{"compound": "CaAl2As2", "space_group": "R-3m", "system": "lattice parameters set to CaIn2As2 values", "method": "HSE06", "calculated bandgap energy [eV]": 0.63}
{"compound": "Al5P4Sb", "space_group": "R3m", "method": "r²SCAN+D3(BJ)", "volume [A^3/atom]": 21.9}
{"compound": "Sc2InGaO6", "space_group": "P-3m1", "system": "at a pressure of 6 GPa", "method": "HSE06", "dilatation ΔV/V [%]": -3.168}
{"compound": "Cs2LiInCl6", "space_group": "P-3m1", "method": "r2SCAN", "lowest zone-centre optic mode frequency (negative when imaginary) [cm^-1]": 36.12}
{"compound": "Zn2SeTe", "space_group": "R3m", "system": "under biaxial strain of +2% in the (0001) plane", "method": "GLLB-SC", "calculated direct band gap [eV]": 1.132, "experiment": "unstrained ZnSe0.5Te0.5 (alloy, F-43m): band gap 2.3 eV"}
{"compound": "fluorite-type MgF2", "space_group": "Fm-3m", "method": "HSE06", "calculated bandgap energy [eV]": 8.74, "experiment": "MgF2 (P42/mnm): band gap 12.2 eV"}
{"compound": "LaHSe2", "space_group": "P21/m", "system": "on the lattice of LaHS2", "method": "r2SCAN", "remark": "without LO-TO splitting", "top zone-centre optical mode [cm^-1]": 2399}
{"compound": "Re3N", "space_group": "P-6m2", "method": "r2SCAN", "lowest zone-centre optic mode frequency (negative when imaginary) [cm^-1]": 126.0}
{"compound": "W2IrNi", "space_group": "Pmm2", "method": "r2SCAN", "volume [A^3/atom]": 14.1}
{"compound": "Ge3Si3C2", "space_group": "Pmm2", "method": "HSE06", "formation energy from the elements [eV/atom]": 0.41}
{"compound": "HfZrAuAg", "space_group": "P4mm", "method": "PBEsol", "ρ0λ averaged over transport directions [10⁻¹⁶ Ω m²]": 13.62, "resistivity–mean free path product in the basal plane [10⁻¹⁶ Ω m²]": 12.63, "c-axis resistivity scaling figure of merit (ρ0λ) [10⁻¹⁶ Ω m²]": 16.14, "Poisson's ratio (Voigt–Reuss–Hill average)": 0.308, "aggregate compressional wave velocity VP [km s⁻¹]": 4.199, "transverse wave speed cT in a polycrystalline solid [km s⁻¹]": 2.213}
{"compound": "Zr2Ta2SiGe", "space_group": "Imma", "system": "under biaxial strain of +1% in the (001) plane", "method": "PBEsol", "average DOS within approximately ±0.4 eV of the Fermi level [states/eV per atom]": 0.441, "strain energy per atom [meV per atom]": 4.133, "avg. in-plane stress (+ = tension) [GPa]": 3.538}
{"compound": "Li3Cl2At", "space_group": "Imm2", "system": "under biaxial strain of +1.2% in the (001) plane", "method": "HSE06", "volume [A^3/atom]": 25.1}
{"compound": "In3Ga4P6As", "space_group": "R3m", "system": "under biaxial strain of -3% in the (0001) plane", "method": "DSH", "calculated bandgap energy [eV]": 1.72}
{"compound": "AgAl4Si", "space_group": "P4/mmm", "method": "PBEsol", "remark": "doubtful", "average DOS within approximately ±0.2 eV of the Fermi level [states/eV per atom]": 0.360}
{"compound": "CaSiO2S", "space_group": "P4mm", "method": "MACE-MPA-0 (machine-learned potential)", "volume [A^3/atom]": 13.8}
{"compound": "BeMg3Te4", "space_group": "Cm", "system": "-0.5% uniaxial strain along [010]", "method": "PBEsol", "ε(0)": 8.5}
{"compound": "LaPdSi", "space_group": "P-6m2", "method": "HSE06", "volume [A^3/atom]": 22.4}
{"compound": "TiNbVW", "space_group": "F-43m", "system": "at a pressure of 3 GPa", "method": "r2SCAN", "lowest zone-centre optic mode frequency (negative when imaginary) [cm^-1]": 168.7}
{"compound": "monoclinic HfO2", "space_group": "P21/c", "system": "+3% uniaxial strain along [001], other dimensions held", "method": "evGW0@PBEsol", "calculated direct band gap [eV]": 6.120, "experiment": "unstrained HfO2 (monoclinic, P21/c): smallest direct gap 5.61 eV (powder, 300 K, diffuse reflectance)"}
{"compound": "Lu3Ni2Au", "space_group": "P4/mmm", "method": "HSE06", "B0 [GPa]": 96}
{"compound": "BiSI", "space_group": "C2/m", "method": "rev-vdW-DF2", "remark": "without LO-TO splitting", "top zone-centre optical mode [cm^-1]": 265, "experiment": "BiSI (Pnma): highest zone-centre phonon 284 cm⁻¹ (film, Raman)"}
{"compound": "Ca3Mg", "space_group": "P-6m2", "method": "r²SCAN+D3(BJ)", "volume [A^3/atom]": 37.5}
{"compound": "Li2CuNi5", "space_group": "I4/mmm", "method": "PET-OMat-S (machine-learned potential)", "transverse wave speed cT in a polycrystalline solid [km s⁻¹]": 2.726, "Debye temperature from elastic constants [K]": 410.1}
{"compound": "V3Cu", "space_group": "Cmmm", "system": "at a pressure of 10 GPa", "method": "HSEsol", "lowest zone-centre optic mode frequency (negative when imaginary) [cm^-1]": 93.17}
{"compound": "YSc3Al4Ge4", "space_group": "Cm", "method": "PBEsol", "average DOS within approximately ±0.4 eV of the Fermi level [states/eV per atom]": 0.338, "shear modulus (VRH average) [GPa]": 57.72, "E_Hill [GPa]": 143.4, "maximum zone-centre phonon frequency ω_max of the modelled cell [cm^-1]": 352.0, "enthalpy of mixing ΔH_mix from the Cmcm end members ScAlGe and YAlGe [meV per atom]": 10.68, "Poisson's ratio (Voigt–Reuss–Hill average)": 0.242}
{"compound": "Al3Rh2", "space_group": "P-3m1", "method": "optB88-vdW", "average DOS within approximately ±0.2 eV of the Fermi level [states/eV per atom]": 0.567}
{"compound": "CoNiSi2", "space_group": "P4mm", "system": "lattice parameters set to PtNiSi2 values", "method": "r2SCAN", "average DOS within approximately ±0.2 eV of the Fermi level [states/eV per atom]": 0.446, "average Fermi velocity [10⁵ m/s]": 2.913, "spin polarization near EF [%]": -40.57, "maximum local spin moment [μ_B]": 1.067, "polarization-averaged intraband plasma energy [eV]": 3.877, "ωp (basal plane) [eV]": 3.684}
{"compound": "AgAl4", "space_group": "I4/mmm", "method": "vdW-DF-cx", "lowest zone-centre optic mode frequency (negative when imaginary) [cm^-1]": 61.29}
{"compound": "CoPS", "space_group": "Pmn2_1", "system": "-1% [100] uniaxial strain", "method": "MS-PBEl", "strain energy per atom [meV per atom]": 1.126, "uniaxial stress (tension positive) [GPa]": -2.579}
{"compound": "Cs3Au3P2", "space_group": "R-3m", "method": "rev-vdW-DF2", "remark": "without LO-TO splitting", "top zone-centre optical mode [cm^-1]": 306}
{"compound": "CrB-type CaSi", "system": "uniaxial strain ∥ [100]: -3%, transverse dimensions constant", "method": "r2SCAN", "remark": "without LO-TO splitting", "top zone-centre optical mode [cm^-1]": 385, "experiment": "CaSi (Cmcm): highest zone-centre phonon 355.9 cm⁻¹ (film, micro-Raman at room temperature)"}